DFT results

| formula | symmetry | system | experimental value | functional | remark | result |
|---|---|---|---|---|---|---|
| tetragonal CsNaTe (cesium sodium telluride) | P4/nmm | (100) slab, 10.5 Å thick | - | r²SCAN | - | EA 1.37 eV |
| orthorhombic CuTa2O6 (copper tantalum oxide) | Imm2 | - | - | r²SCAN+rVV10 | - | largest local magnetic moment (spin contribution) 0.666 Bohr magnetons |
| orthorhombic CaAgSb (calcium silver antimonide) | Pnma | - | volume = 24.75 Å³/atom (diffraction) | SevenNet-l3i5 (machine-learned potential) | - | cell volume per atom 25.5 Å^3/atom |
| rhombohedral intermetallic Co3Cu2 (10-11) | R-3m | 6.4 Å thick | - | GGA-PBEsol | - | workfunction 4.64 eV |
| KLiRhF6 | P312 | neutral F interstitial, 27-atom cell | - | r²SCAN | doubtful | calculated largest gap near EF 2.064 eV |
| orthorhombic B2 N1 P1 (100) | Pmn2_1 | 10.0 Å thick | - | MS0 | - | ionization potential 5.60 eV |
| monoclinic Cu1 O4 Se1 | C2/c | neutral selenium vacancy defect, cell size N_atoms = 36 | - | r²SCAN | - | calculated largest gap near EF 1.264 eV; calculated energy of the lowest unoccupied state relative to the highest occupied state 0.154 eV |
| cubic intermetallic CoFe (110) | Pm-3m | 7.9 Å thick | - | TM | - | workfunction 5.00 eV |